Simulation summary

DFT-PBE gives ZrSnGe3SiN8 [Pm, monoclinic] a computed smallest valence-to-conduction band gap at the same k-point of 1.390 eV.
DFT-PBEsol predicts that Sr2RuSnO6 [I4/m, tetragonal] (under biaxial strain of -1.6% in the (001) plane) has a density of states within about 0.2 eV of the Fermi energy of 0.505 states/eV per atom, a spin polarization ratio near the Fermi energy of -99.57 %, a highest spin magnetic moment among all atomic sites of 1.371 Bohr magnetons, a strain energy of 6.193 meV per atom and a mean biaxial stress (tension positive) of -4.710 GPa.
DFT-PBE predicts that Ge3Si [P-4m2] has a mean atomic volume of 23.0 A^3/atom.
DFT-r2SCAN gives MoSi2-type Au2Al [I4/mmm, tetragonal] (at 16 gigapascals) a wavenumber of the lowest-lying optical phonon at the Brillouin zone centre (negative if imaginary) of 112.1 cm^-1.
WC gives PtMoTe4 [P-3m1, trigonal] (remark: doubtful: it includes the strain energy of another functional's geometry) an E_form of -0.13 eV/atom.
DFT (LDA) gives tetragonal PbTiO3 [P4mm, tetragonal] a hole effective mass mh* harmonically averaged over directions of 0.475 m₀.
DFT (LDA) predicts that Al2TeSe [P-6m2, hexagonal] (under +3% shear between [11-20] and [0001]) (remark: doubtful: it includes the strain energy of another functional's geometry) has a strain energy of 0.527 meV per atom.
DFT-PBEsol gives HfRu2NiSi4 [Pm, monoclinic] (ε_[001] = +0.5%, uniaxial) a computed band-gap energy of 0.00 eV.
AM05 predicts that CuFe7C2 [P4/mmm] (remark: doubtful) has a DOS at the Fermi level of 0.566 states/eV per atom.
GFN1-xTB (tight binding) gives rutile TiO2 a G_Hill of 87.76 GPa, a Hill-averaged Young's modulus of 219.2 GPa, a C11 of 199.6 GPa, a C12 of 104.0 GPa, a C13 of 102.2 GPa and a C33 of 320.7 GPa. Measurements on it find a shear modulus of 111 GPa (rutile), a Young's modulus of 290 GPa (rutile), a C11 of 268 GPa (single crystal, 300 K), a C12 of 178 GPa (rutile, single crystal, 298 K, adiabatic), a C13 of 149 GPa (rutile, single crystal, 293 K) and a C33 of 480 GPa.
r2SCAN+D3(BJ) gives InGaSeTe [P-6m2] an effective mass of electrons of 0.12 m₀.
DFT-PBE predicts that CoB [Pnma, orthorhombic] (ε_[010] = -2.4%, uniaxial) has a strain energy of 5.040 meV per atom and a σ (uniaxial, tension positive) of -8.064 GPa.
DFT-PBEsol predicts that a 2D sheet of Pb4S2SeTe has a hole effective mass mh* harmonically averaged over directions of 0.200 m₀.
DFT-PBE gives SiGe5N8 [Cc] (remark: doubtful: it includes the strain energy of another functional's geometry) an E_form of -0.16 eV/atom.
PET-OMAD-S (machine-learned potential) gives ScTaAlAs [Pmmn, orthorhombic] an E_form of -0.38 eV/atom.
GFN1-xTB (tight binding) gives SnGe [P6_3/mmc, hexagonal] (remark: doubtful: it relaxed to a cell whose proportions differ from the given one's by over 8%) a mean atomic volume of 21.4 A^3/atom.